orthorhombic CSi4 [#44]; GFN1-xTB (tight binding); cell volume per atom 17 Å³/atom
cubic ErPd2Sn [#225]; DFT-PBEsol; cell volume per atom 19 Å³/atom; vs experiment: volume 18.67 Å³/atom (diffraction)
monoclinic TiTa3NbC4 [#8]; PET-OMat-S (machine-learned potential); cell volume per atom 12 Å³/atom
monoclinic YPTe [#11]; DFT-PBEsol; cell volume per atom 23 Å³/atom
orthorhombic Pd3Cu2Au3 [#38]; PET-OMAD-S (machine-learned potential); cell volume per atom 15 Å³/atom
orthorhombic Cu2Au2In5Sn3 [#42]; MACE-MPA-0 (machine-learned potential); cell volume per atom 24 Å³/atom
tetragonal NiAu2Zn [#99]; DFT-PBEsol; cell volume per atom 14 Å³/atom
tetragonal Ti2NiAu [#99]; DFT-r2SCAN; cell volume per atom 15 Å³/atom
Y4CTe2 [C2/m]; DFT-r2SCAN; cell volume per atom 25 Å³/atom
orthorhombic Ti4CuAg5 [#38]; DFT-r2SCAN; cell volume per atom 17 Å³/atom
rhombohedral K2MnReF12 [#166]; DFT-PBEsol; cell volume per atom 15 Å³/atom
Pd5CuBi [P4/mmm]; DFT-r2SCAN; cell volume per atom 17 Å³/atom
rhombohedral Co4NiAl3 [#160]; DFT-PBEsol; cell volume per atom 12 Å³/atom
tetragonal Ti3Co2Zn [#123]; PET-OMat-S (machine-learned potential); cell volume per atom 14 Å³/atom
orthorhombic Ti3Pb [#63]; r2SCAN+rVV10; cell volume per atom 18 Å³/atom
tetragonal MgHfBi [#129]; DFT-r2SCAN; cell volume per atom 24 Å³/atom
orthorhombic Sr2Si2S3O3 [#69]; SevenNet-l3i5 (machine-learned potential); cell volume per atom 15 Å³/atom
ZrCoBi [F-43m]; DFT-PBEsol; cell volume per atom 19 Å³/atom
orthorhombic Li3BiO4 [#69]; DFT-r2SCAN; cell volume per atom 10 Å³/atom
monoclinic Sn5CdTe5Se [#8]; DFT-r2SCAN; cell volume per atom 31 Å³/atom
Sc3AgZn8 [P3m1]; vdW-DF2; cell volume per atom 17 Å³/atom
MgMnGe [P4/nmm]; DFT-PBEsol; cell volume per atom 16 Å³/atom; vs experiment: volume 17.21 Å³/atom (diffraction)
rhombohedral ordered AlAs0.375P0.125Sb0.5 [#166]; DFT-PBEsol; cell volume per atom 20 Å³/atom
L21 CeCu2In; DFT-PBEsol; cell volume per atom 18 Å³/atom; vs experiment: volume 19.57 Å³/atom (diffraction)